Calculated properties

omega-Ti
functional: GGA-PBEsol
mean density of states in a window of roughly ±0.2 eV centred on E_F: 0.948 states/eV per atom
mean carrier speed at the Fermi energy: 2.351 10⁵ m/s
isotropic shear modulus μ (Hill approximation): 61.40 GPa
VRH-averaged elastic modulus E: 157.6 GPa
C11: 205.5 GPa
C12: 92.38 GPa
observed: shear modulus = 60 GPa (polycrystal, resonant ultrasound), Young's modulus = 152 GPa (polycrystal, resonant ultrasound), C11 = 178.9 GPa (300 K, measured polycrystal stiffness), C12 = 90.2 GPa (300 K, measured polycrystal stiffness)

MoN [P6_3/mmc]
functional: GGA-PBE
mean density of states in a window of roughly ±0.2 eV centred on E_F: 0.397 states/eV per atom

wurtzite MnN, +1% isotropic strain within the (0001) plane
functional: GGA-PBEsol
mean density of states in a window of roughly ±0.2 eV centred on E_F: 0.797 states/eV per atom
mean carrier speed at the Fermi energy: 2.865 10⁵ m/s
DOS spin polarization near E_F: -45.09 %
largest atomic spin magnetic moment: 1.241 μB
ΔE vs. the undeformed cell: 1.445 meV per atom
avg. in-plane stress (+ = tension): 2.410 GPa
observed: unstrained MnN (theta-MnN, tetragonally distorted NaCl type, I4/mmm): ordered moment = 3.3 μB (for Mn, 300 K, neutron powder diffraction)

B2 RuAl [Pm-3m]
functional: GGA-PBE
mean density of states in a window of roughly ±0.2 eV centred on E_F: 0.816 states/eV per atom
mean carrier speed at the Fermi energy: 5.364 10⁵ m/s